Simulation summary

Calculations on a (11-20)-oriented surface of AuAgI<sub>2</sub> (space group R3m, no. 160) (6.8 Å thick layer) with revPBE (remark: doubtful: the cells may differ in a second way, such as a distortion that only some of them made, so their differences needn't come from the stated change) yield an EA of 3.61 eV.
With LDA, we obtain for a (110)-oriented surface of Ru<sub>3</sub>Ni (space group Cmc2<sub>1</sub>, no. 36) (13.5 Å thick layer) (remark: doubtful: it includes the strain energy of another functional's geometry) a surface energy σ of 3.79 J/m2.
With PET-OMat-S (machine-learned potential), we obtain for Fe substituting for Ag in Ag (space group Fm-3m) (1 in 27) a substitution energy of 1.32 eV.
Calculations on a nanosheet of BiSbI<sub>6</sub> (space group R3, no. 146) (2-layer stack) with r2SCAN+D3(BJ) yield an EA of 3.86 eV.
With PET-OMat-S (machine-learned potential), we obtain for a neutral Li interstitial in WMoS2Te2 (space group P3m1) (24-atom cell, from the pure elements) (remark: doubtful: it includes the strain energy of another functional's geometry) an E<sub>form</sub> of -1.31 eV.
With PBEsol, we obtain for ordered CdS<sub>0.4</sub>Se<sub>0.4</sub>Te<sub>0.2</sub> (space group I-4m2, no. 119) an a-axis lattice constant of 4.303 Å, a c lattice constant of 30.20 Å, a mass density of 5.416 g/cm³, a mean nearest-neighbour distance of 2.600 Å and a min. internuclear distance of 2.552 Å.
Calculations on a (110)-oriented surface of Hf<sub>2</sub>TiC<sub>2</sub>O (space group I4/mmm, no. 139) (4.5 Å thick layer) with MACE-MPA-0 (machine-learned potential) yield a surface energy σ of 1.77 J/m2.
With PBE+D3(BJ), we obtain for P<sub>Se</sub> in ordered Sb<sub>2</sub>Se<sub>0.5</sub>Te<sub>2.5</sub> (space group P2/m, no. 10) (1 of 4 replaced) (remark: doubtful) a substitution energy of 1.01 eV.
With SevenNet-l3i5 (machine-learned potential), we obtain for a (100)-oriented surface of polar orthorhombic ZrO<sub>2</sub> (10.6 Å thick layer) a surface energy σ of 1.07 J/m2. In the lab, ZrO2 (monoclinic, P21/c) shows a mean surface energy of 2.9 J/m² (surface enthalpy, hydrated surface, averaged over facets, calorimetry on nanoparticles).
With HSE06, we obtain for a nanosheet of ordered GaSe<sub>0.5</sub>S<sub>0.5</sub> (remark: doubtful) an ionization potential of 6.67 eV.
With optB88-vdW, we obtain for Ti<sub>2</sub>AlC MAX phase (remark: doubtful: it includes the strain energy of another functional's geometry) a ΔH<sub>f</sub> of -0.80 eV per atom.
With PBE, we obtain for neutral Vac<sub>N</sub> (next to 1 Al) in ordered In<sub>0.5</sub>Al<sub>0.5</sub>N (space group R3m, no. 160) (vs. pure elements, 28 atoms/cell) an E<sub>form</sub> of 1.59 eV.
Calculations on Sr<sub>2</sub>H<sub>3</sub>NO<sub>6</sub> (space group P-62m, no. 189) with MACE-MPA-0 (machine-learned potential) yield a ΔH<sub>f</sub> of -1.73 eV per atom.
Calculations on B2 CsCl with PBEsol yield a speed of sound (longitudinal, polycrystalline) of 2.815 km s⁻¹, a S-wave velocity of the polycrystalline material of 1.614 km s⁻¹ and a Θ<sub>D</sub> (elastic) of 165.5 K. Experiment gives CsCl (Pm-3m) a longitudinal speed of sound of 2.839 km/s (CsCl structure, polycrystal, derived from elastic constants and density, VRH average), a transverse speed of sound of 1.576 km/s (CsCl type, 293 K, Hill average from single-crystal constants, ultrasonic pulse) and a Debye temperature of 175 K (from measurements near half the Debye temperature).
With PBEsol, we obtain for S<sub>Se</sub> in cubic Na<sub>3</sub>SbSe<sub>4</sub> (1 of 16 replaced) an a-axis lattice constant of 7.392 Å, an average nearest-neighbor distance at the doped site of 2.358 Å and an atomic volume change ΔΩ/Ω<sub>0</sub> of -0.598 %.
Calculations on the (100) surface of Mg5S3Te2 (space group I-4m2) (8.6 Å film) with PBE yield a surface energy σ of 0.40 J/m2.
Calculations on the (001) surface of SnGeO4 (space group I41/a) (10.9 Å film) with PBE yield an ionization potential of 7.80 eV.
Calculations on Ni<sub>Co</sub> (site 5 of 6) in MnFeCo<sub>6</sub> (space group Pmm2, no. 25) (1 of 24 replaced) with PBE (remark: doubtful) yield a substitution energy of -0.01 eV.
Calculations on a (100)-oriented surface of AlB<sub>2</sub>N<sub>2</sub>P (space group Imm2, no. 44) (6.7 Å thick layer) with r2SCAN yield an ionization potential of 4.13 eV.
With HSE06@PBE, we obtain for a (010)-oriented surface of ordered Ge<sub>0.5</sub>Si<sub>0.5</sub>O<sub>2</sub> (space group P2<sub>1</sub>/c, no. 14) (6.5 Å thick layer) an ionization potential of 9.88 eV.
With r2SCAN+rVV10, we obtain for a sheet of C (space group Fmmm) (3 layers) a work function of 4.33 eV. As measured, C (graphene, P63/mmc) has a work function of 4.31 eV (monolayer, film, 300 K, scanning Kelvin probe microscopy with gold-calibrated tip).
With PBE, we obtain for Ge<sub>Si</sub> in CaMnSi (space group P4/nmm, no. 129) (1 of 8 replaced) an a-axis lattice constant of 3.943 Å, a c lattice constant of 7.737 Å, an average bond length at the dopant site (4 nearest neighbors) of 2.484 Å and an atomic volume change ΔΩ/Ω<sub>0</sub> of 0.337 %.
Calculations on ScInGa2O6 (space group R3) with MACE-MPA-0 (machine-learned potential) yield a G<sub>VRH</sub> of 72.64 GPa, a Young's modulus (Voigt–Reuss–Hill average) of 191.6 GPa, a C11 of 295.3 GPa, a C12 of 144.6 GPa, a C13 of 109.4 GPa and a C33 of 273.1 GPa.
With WC, we obtain for Ti<sub>Al</sub> in Hf<sub>2</sub>ZrAl (space group Pmm2, no. 25) (Ti doping level: 12.5%) a density of states within about 0.4 eV of the Fermi energy of 0.943 states/eV per atom.
With PBE+D3(BJ), we obtain for a nanosheet of HfSSe (space group P3m1, no. 156) (5-layer stack) a computed electronic band gap of 0.58 eV.
Calculations on O<sub>N</sub> in ReNCl<sub>4</sub> (space group I4, no. 79) (1 of 4 replaced) with r2SCAN yield a net magnetic moment of the simulation cell (spin only) of 0.998 Bohr magnetons and a maximum spin magnetic moment on a single atom of 0.725 Bohr magnetons.
With r2SCAN, we obtain for the (001) surface of TaSTe (space group F-43m) (16.0 Å film) (remark: doubtful: it includes the strain energy of another functional's geometry) a surface energy σ of 0.27 J/m2.
With PBEsol, we obtain for HfW2TiO8 (space group Cmmm) an average volume per atom of 11.3 A^3/atom.
Calculations on a (100)-oriented surface of MnP (space group Pnma, no. 62) (10.3 Å thick layer) with PBEsol yield a net spin moment of 0.77 μ_B/atom.
With PBEsol, we obtain for ordered CdAs<sub>0.5</sub>P<sub>1.5</sub> (space group C2, no. 5) an a-axis lattice constant of 9.021 Å, a lattice parameter b of 7.589 Å and a c lattice constant of 4.487 Å.
Calculations on a (100)-oriented surface of rutile-type SiO<sub>2</sub> (14.8 Å thick layer) with PBE yield an ionization potential of 8.52 eV. Experimentally, SiO2 (amorphous) has an ionisation energy of 9.4 eV.
Calculations on a (010)-oriented surface of ordered NiGe<sub>0.5</sub>Si<sub>0.5</sub> (space group Pmc2<sub>1</sub>, no. 26) (11.5 Å thick layer) with PBE yield a mean nearest-neighbour distance of 2.305 Å, a slab thickness d between the centres of the outermost atoms of 9.993 Å and a min. internuclear distance of 2.229 Å.